Calculated properties

| Formula | Symmetry | System | Theory | Remark | Result | experiment |
|---|---|---|---|---|---|---|
| Zn5S4Se | R3m | - | PBEsol | - | hole effective mass (harmonic mean over directions) 0.375 m0 | - |
| Sr2FeO3Cl | P4/nmm | spins ferromagnetic | PBE | - | theoretical VBM–CBM gap 0.00 eV | - |
| wurtzite aluminium nitride | P6_3mc | - | HSE06 | - | theoretical VBM–CBM gap 5.56 eV | band gap = 6.2 eV (2H, direct) |
| monoclinic HfO2 (hafnium(IV) oxide) | C2/m | +1.6% biaxial strain in (100), no Poisson relaxation | r2SCAN | - | m_e* 2.45 m0 | - |
| trigonal BaSrCaMgSi2O8 | P3m1 | +3% uniaxial deformation along [0001] | GLLB-SC | - | theoretical VBM–CBM gap 8.23 eV | - |
| InSe (indium(II) selenide) | - | two-dimensional structure | PET-OMAD-S (machine-learned potential) | - | average two-dimensional elastic modulus E_2D 21.00 N/m | - |
| tetragonal ordered SnZr0.5Ti0.5O3 | P4mm | - | SevenNet-l3i5 (machine-learned potential) | - | formation energy per atom -2.31 eV per atom | - |
| rhombohedral ordered Al0.5In0.5N | R-3m | +1.5% uniaxial deformation along [0001] | PET-OMat-S (machine-learned potential) | - | energy difference ΔE with respect to the unstrained lattice 3.041 meV atom⁻¹; uniaxial tensile stress (negative in compression) 6.179 GPa | - |
| trigonal SnPt2S6 | P-3m1 | under biaxial strain of +2% in the (0001) plane | PBE+D3(BJ) | - | energy difference ΔE with respect to the unstrained lattice 9.150 meV atom⁻¹; half-trace of the in-plane stress tensor (compression negative) 3.820 GPa | - |
| trigonal Zn2AsI | P3m1 | - | PET-OMat-S (machine-learned potential) | - | C11 70.60 GPa; C12 38.45 GPa; C13 23.78 GPa; C33 90.08 GPa; C44 2.23 GPa | - |
| trigonal Nb3CN2 | P-3m1 | under biaxial strain of -1.2% in the (0001) plane | PBEsol | - | strain along the (0001) plane normal 1.316 % | - |
| rhombohedral AuCuSn2 | R3 | under biaxial strain of -1% in the (0001) plane | RPBE | - | volume 22.4 Å³/atom | - |
| wurtzite indium monoantimonide | - | - | PBEsol | - | D_calc 5.668 g/cm³; avg. NN distance r_NN 2.821 Å; lattice parameter a 4.599 Å; cell length c 7.567 Å; minimum nearest-neighbour distance for In 2.821 Å | InSb (P63mc): a = 4.571, c = 7.522 Å (nanostructure, X-ray diffraction); InSb (zincblende, F-43m): density = 5774 kg/m³ (300 K) |
| xenotime yttrium(III) phosphate | I4_1/amd | under +4.5% shear between [100] and [001] | PBEsol | without LO-TO splitting | top zone-centre optical mode 1040 cm⁻¹ | unstrained YPO4 (I41/amd): highest zone-centre phonon = 1058 cm⁻¹ (Raman) |
| rhombohedral PdAu | R-3m | under biaxial strain of +1% in the (0001) plane | EAM (force field) | - | volume 16.0 Å³/atom | - |
| Zn3S2Te | I-4m2 | - | r2SCAN | without LO-TO splitting | top zone-centre optical mode 306 cm⁻¹ | - |
| rhombohedral AuCuCl2 | R3m | under an applied pressure of 1.5 GPa | PET-OMat-S (machine-learned potential) | - | volume 21.0 Å³/atom | - |
| tetragonal Pb2TiRuO6 | P4/mmm | - | HSE06 | doubtful | largest local magnetic moment (spin contribution) 1.111 μB | - |
| cubic Be2Ge | Fm-3m | under biaxial strain of +2.25% in the (110) plane | MACE-MPA-0 (machine-learned potential) | - | wavenumber of the lowest-lying optical phonon at the Brillouin zone centre (negative if imaginary) 254.8 cm⁻¹ | - |
| monoclinic ScAgBr4 | P2/m | -2.4% uniaxial deformation along [001] | PBE+D3(BJ) | - | lattice parameter a 6.236 Å; lattice constant b 3.916 Å; cell length c 6.838 Å; D_calc 4.700 g/cm³; avg. NN distance r_NN 2.679 Å; shortest Sc nearest-neighbour distance 2.625 Å | - |
| hexagonal Co7Ge4 | P-6m2 | under biaxial strain of +1.5% in the (0001) plane | LDA | - | theoretical VBM–CBM gap 0.00 eV | - |
| cinnabar mercury(II) telluride | - | - | GW (G0W0 from PBE) | - | theoretical VBM–CBM gap 1.01 eV | HgTe (F-43m): band gap = 0 eV (a semimetal, at an unstated temperature) |
| chalcopyrite magnesium silicon diphosphide | - | under biaxial strain of -1.5% in the (001) plane | HSE06@PBE | - | theoretical VBM–CBM gap 2.18 eV | unstrained MgSiP2 (I-42d): band gap = 2.2 eV |
| alpha-germanium(II) selenide | Pnma | +0.75% uniaxial deformation along [001] | rSCAN | - | m_e* 0.25 m0 | - |